Calculated properties

crystal	symmetry	system	experiment	method	remark	largest spin moment on one atom [μB]
SrH2S2	P-3m1	neutral Sr vacancy, 45-atom cell	-	r2SCAN+D3(BJ)	doubtful: the result may have an error that comes from the set-up or the analysis	0.064
double perovskite La2ZnIrO6	-	(010) face, slab thickness = 5.7 Å	-	vdW-DF-C09	-	0.532
MnFe2Al	No. 139	-	-	LDA	-	2.006
K2MnHgCl6	No. 2	-	-	PBEsol	not the ground state	4.331
Gd3InO6	No. 148	-	-	r2SCAN	-	6.912
Cs2MnF2Cl4	No. 139	(100) face, slab thickness = 3.4 Å	-	HISS	-	2.914
R-phase BiFeO3	-	-	ordered moment = 4.11 μB (rhombohedrally distorted perovskite, single crystal, for Fe)	PBEsol+U	-	4.176
K2FeNiCl6	No. 5	-	-	HSE06	-	3.508
MnBiO4	No. 141	(110) face, slab thickness = 10.2 Å	-	HISS	-	2.265
Cs2VF4	No. 139	(001) face, slab thickness = 14.6 Å	-	vdW-DF-C09	not the ground state	2.691
gamma-MnO2	C2/m	-	MnO2 (P42/mnm): ordered moment = 2.34 μB (for Mn)	HSE06	not the ground state	2.757
WMo2VTe8	No. 156	-	-	LDA	doubtful: the moment doesn't fit the electron count, so bands are partly filled on this k-mesh	0.828